Task: estimate the r²SCAN result for SrCoMnThO6 [P-1].
Answer: maximum on-site magnetic moment 2.66 μ_B, saturation magnetic polarisation J_s 0.60 T and energetic preference for ferromagnetism over the lowest-lying alternative ordering 6 meV per magnetic atom

Task: estimate the r²SCAN result for Ru2Se3Br [R-3].
Answer: theoretical density 7.85 g/cm3, energy above the lowest-energy combination of other phases 127 meV/atom and atomization energy per atom 3.95 eV atom⁻¹

Task: estimate the a learned potential, on a structure that the potential relaxed and DFT didn't result for KAgSb2O6 [C2/m].
Answer: MLIP-relaxed volume (no DFT relaxation) 16.28 Å³/atom, ΔE_f with both energy and relaxation from an ML potential instead of DFT -1.450 eV atom⁻¹ and energy relative to competing phases from a machine-learning potential, on a geometry optimized with the potential but not with DFT 102 meV/atom

Q: What does r2SCAN+U give for sodium manganese dioxide (NaMnO2) [I-42d]?
A: The maximum on-site magnetic moment is 3.15 μ_B, the saturation magnetic polarisation J_s is 0.00 T and the energetic preference for ferromagnetism over the lowest-lying alternative ordering is -43.6 meV per magnetic atom.
Experimentally, NaMnO2 (C2/m) has an ordered moment of 2.92 μB (for Mn, neutron powder diffraction).

Q: What does r2SCAN+rVV10 give for Cs2ThCl6 [P-3m1]?
A: The formation energy is -2.56 eV atom⁻¹.
When Cs2ThCl6 (P-3m1) is measured, the formation enthalpy is -508.7 kcal/mol (298 K, solution calorimetry).

Q: What does r²SCAN give for intermetallic YPdZn [P-62m]?
A: The mean atomic volume is 19.5 Å³/atom.

Q: What does HSEsol give for CsGeCl3 [P21/m]?
A: The total magnetic moment per atom is 0.00 μB/atom.

Q: What does r²SCAN give for scandium cobalt silicide (ScCoSi3) [Cmmm]?
A: The bulk modulus K is 139 GPa.

Task: estimate the r²SCAN result for thallium copper telluride (TlCu2Te2) [I4/mmm].
Answer: mean atomic volume 25.0 Å³/atom

Task: estimate the derived from G0W0@HSE06 result for K9(CN2)4(N3) [P1] (start: HSE06).
Answer: E_g(G0W0) − E_g(HSE06) 1.88 eV

Q: What does HSE06 give for Sr9P5N12 [P-1]?
A: The mean atomic volume is 15.7 Å³/atom.

Q: What does r2SCAN+U, with Eu²⁺ and U = 5 eV give for Eu(PF6)Cl [R3m]?
A: The lowest empty 4f level in r2SCAN+U is 12.7 eV and the position of the highest occupied 4f level (r2SCAN+U) is 1.9 eV.

Q: What does r²SCAN give for SrRu3B2 [P6/mmm] (no spin)?
A: The theoretical density is 8.42 g/cm3, the atomization energy per atom is 5.70 eV atom⁻¹ and the density of states at the Fermi energy is 0.91 per eV per atom.

Q: What does HSE06 give for potassium platinum sulfide (K2Pt3S4) [Fmmm]?
A: The calculated E_gap is 2.24 eV.

Task: estimate the r²SCAN result for NaBe2F5 [Cc].
Answer: mean atomic volume 12.2 Å³/atom

Task: estimate the PBE result for Li2MnO2 [P-3m1].
Answer: maximum on-site magnetic moment 4.11 μ_B, saturation magnetic polarisation J_s 0.00 T and energetic preference for ferromagnetism over the lowest-lying alternative ordering -66 meV per magnetic atom